{"compound": "MnN2Se2", "space_group": "P-3m1", "method": "rSCAN", "net magnetic moment μ [Bohr magnetons per atom]": 0.60}
{"compound": "Fe3Se3S", "space_group": "R-3m", "method": "hybrid DFT (HSE06)", "remark": "doubtful", "cell volume per atom [Å³/atom]": 20.8}
{"compound": "Cs2RhBr5", "space_group": "P4/mmm", "system": "on the lattice of Cs2RhCl5", "method": "DFT-PBEsol", "remark": "doubtful", "DOS within ~0.2 eV of EF [states/eV per atom]": 0.668}
{"compound": "A15 triniobium tin", "space_group": "Pm-3n", "system": "+2.4% [001] uniaxial strain", "method": "optB86b-vdW", "DOS within ~0.2 eV of EF [states/eV per atom]": 1.244}
{"compound": "Hf2Pd3Au4 intermetallic", "space_group": "C2/m", "system": "+2.4% [010] uniaxial strain, lateral dimensions fixed", "method": "GAM", "DOS within ~0.2 eV of EF [states/eV per atom]": 0.387}
{"compound": "MoSiC2", "space_group": "P-4m2", "method": "AM05", "cell volume per atom [Å³/atom]": 11.6}
{"compound": "Cu2Rb2STe", "space_group": "Amm2", "method": "DFT-PBEsol", "electron band mass [m₀]": 0.33}
{"compound": "Ag2GeSSe2", "space_group": "Cmc21", "system": "under biaxial strain of +2.4% in the (001) plane, other dimensions fixed", "method": "PET-OMAD-S (machine-learned potential)", "energy difference ΔE with respect to the unstrained lattice [meV/atom]": 9.214, "direction-averaged in-plane stress σip (positive for tension) [GPa]": 2.497}
{"compound": "lithium calcium silver chloride LiCa2AgCl6", "space_group": "R3", "system": "at 1.5 GPa", "method": "LAK", "median energy of optical excitations [eV]": 10.04}
{"compound": "Ti8Fe6IrPt", "space_group": "I4/mmm", "system": "-3% biaxial strain in the (110) plane", "method": "DFT (r2SCAN)", "a-axis length [Å]": 4.162, "c [Å]": 23.98, "ρ_calc [g/cm^3]": 8.855, "nearest-neighbor distance averaged over all atoms [Å]": 2.536, "minimum distance from Fe to its nearest neighbors [Å]": 2.505, "first-shell Fe bond distance (max.) [Å]": 2.556}
{"compound": "sodium indium arsenide NaInAs", "space_group": "P-1", "method": "DFT-PBEsol", "formation energy per atom [eV/atom]": -0.32}
{"compound": "erbium titanium silicide ErTiSi", "space_group": "P4/nmm", "system": "under biaxial strain of +2.4% in the (110) plane, other dimensions fixed", "method": "HSEsol", "DOS within ~0.2 eV of EF [states/eV per atom]": 0.447, "spin polarization around the Fermi energy [%]": 48.07, "highest spin moment of any atom [μ_B]": 3.115, "experiment": "ErTiSi (P4/nmm): ordered moment = 8.4 μB (for Er, give or take 0.5, at 2 K, by neutron diffraction, on a powder)"}